1. CsCl-type SrTe in Pm-3m, at 1 GPa: r2SCAN meta-GGA volume 33 Å³ per atom
2. orthorhombic ZrSeTe in I212121: evGW@r²SCAN calculated band gap 2.5 eV
3. triclinic C24H15F6O8AsS8 in P-1: HSE06+D3 density 1.993 g/cm³, mean distance to the nearest neighbour 1.327 Å, lattice constant a 7.191 Å, lattice constant b 10.43 Å, lattice constant c 10.90 Å, mean distance from the As site to its 6 nearest neighbours 1.743 Å; vs observed: a = 7.225, b = 10.486, c = 10.834 Å (270 K, synchrotron X-ray diffraction, on the paper's own axes)
4. cubic MgNbFe2 intermetallic in Fm-3m: HSE06 hybrid DFT calculated band gap 0.0 eV
5. tetragonal ordered Ge0.5Si0.5O2 in P-421m, biaxial ε∥ = +1.6%, (001) plane: PET-OMAD-S (machine-learned potential) volume 9 Å³ per atom
6. tetragonal Na4SnPb3Br12 (sodium tin lead bromide) in I4/m: DFT (PBEsol) electron effective mass 0.19 electron masses
7. tetragonal NiCoSi (nickel cobalt silicide) in P4/nmm, in the unit cell of RuCoSi: DFT (PBEsol) magnetic moment 0.1 μB per atom
8. orthorhombic GeH3Cl (monochlorogermane) in Cmc21, biaxial ε∥ = +1%, (001) plane: HSE06+D3 (remark: doubtful) hole mass (harmonic mean over directions) 1.569 m_e
9. Cl in Pbca, at 8 GPa: HSE06+D3 lattice constant a 6.456 Å, lattice constant b 6.301 Å, lattice constant c 8.042 Å, density 2.879 g/cm³, mean distance to the nearest neighbour 1.960 Å, shortest distance from Cl to its first shell of neighbours 1.960 Å; vs observed: Cl2 (solid, Cmce) at ambient pressure: density 2030 kg/m³ (solid at low temperature)
10. Hf4Ru5In in P4/mmm: DFT (PBEsol) density of states within about 0.2 eV of the Fermi level 0.234 states/eV per atom, shear modulus (Hill average) 101.9 GPa, Young's modulus (Hill average) 262.7 GPa, elastic constant C11 376.9 GPa, elastic constant C12 129.0 GPa, elastic constant C13 122.7 GPa
11. trigonal ScInPbCl6 (scandium indium lead chloride) in P312, uniaxial strain ε = +1.5% along [0001]: r2SCAN meta-GGA calculated band gap 3.2 eV
12. trigonal CsHgInCl6 (cesium mercury indium chloride) in P312: SCAN volume 34 Å³ per atom